Computed values

1. Ir, +0.8% biaxial strain in the (111) plane: r2SCAN+D3(BJ) V/N 14 Å^3/atom; vs expt.: unstrained Ir (Fm-3m): volume = 14.15 Å³/atom (diffraction)
2. InAl4NAs4 [Imm2]: PBE0+SOC V/N 20 Å^3/atom
3. TiNi2Al9 [P-1]: DFT (r2SCAN) S-wave velocity of the polycrystalline material 3.476 km s⁻¹, elastic-constant Debye temperature TD 475.1 K
4. ZrTiGe2O8 [Immm], at 10 GPa: DFT (PBEsol) V/N 10 Å^3/atom